DFT results

Crystal  Space group  Case  Theory  Remark  Theoretical VBM–CBM gap [eV]  measured
ordered MoS0.5SeTe0.5  P3m1, #156  -  GW (G0W0 from PBE)  doubtful  0.80  -
Sr2RuSnO6  P4/mbm, #127  -  DFT-PBEsol  -  0.00  -
CoP4  Immm, #71  -  DFT (LDA)  -  0.00  -
MoS2  -  2D slab, in-plane strain: +1.6%, biaxial  DFT-PBE  -  1.23  -
Ag4OS  P-43m, #215  -  DFT-PBE  -  0.71  -
ordered W0.5Mo0.5Se2  Cc, #9  -  DFT-PBE  -  0.93  W0.5Mo0.5Se2 (monolayer, P63/mmc): optical gap 1.65 eV (monolayer, 12 K, photoluminescence)
NaLaHfSnO6  I-4  -1.6% uniaxial strain along [110]  PBE0@PBE  -  7.03  -
In2BSb3  Imm2, #44  uniaxial strain ∥ [001]: -1.2%  DFT-r2SCAN  -  0.00  -
WC-type MoN  P-6m2  +3% biaxial strain in the (0001) plane, other dimensions held  DFT-r2SCAN  -  0.00  unstrained MoN (phase not stated): band gap 0 eV (a metal, no gap)
Ga2InB3As6  R3, #146  under 3 GPa pressure  DFT-HSE06  -  0.00  -
ordered In0.5Ga0.25Al0.25N  Pm, #6  uniaxial strain ∥ [010]: +2%  DFT (LDA)  -  0.62  -
CdHgSeTe  Pmm2  -2% biaxial strain in the (001) plane  r²SCAN+rVV10  doubtful: so small a gap may close between the k-points  0.03  -
ScGaBi2O6  R3, #146  -  DFT-PBE  -  3.03  -
GeZrCSn  Pmm2, #25  -  rSCAN  -  0.00  -
ordered InGa0.5Al0.5O3  Cm, #8  -  WC  -  1.65  -
anti-CdCl2-type Cs2O  -  biaxial ε_∥ = -1%, (0001) plane  DFT-HSE06  -  1.96  Cs2O (R-3m): band gap 2.0 eV (n-type)
PtPd2NiSi4  Pm  +2.4% biaxial strain in the (100) plane  DFT-PBE  -  0.00  -
YGa3N4  Pmmm  on the lattice of YIn3N4  MS2  -  0.00  -
ScGaAl2Sb4  P4/mmm  -  DFT-r2SCAN  -  0.00  -
Zr2SiN3  P-3m1, #164  -  rev-vdW-DF2  -  0.00  -
In2Al3P2As3  R3m  -  SCAN  -  1.27  -
GaAlO3  R-3, #148  -  HSE06@PBE  -  5.86  GaAlO3 (alloy, R-3c): band gap 6.45 eV (film, XPS energy-loss onset)
GeBiTe2  C2/m, #12  -  DFT-PBE  doubtful  0.00  -
Si6GeC5  P31m, #157  uniaxial strain ∥ [11-20]: -3%  DFT-PBE  -  0.99  -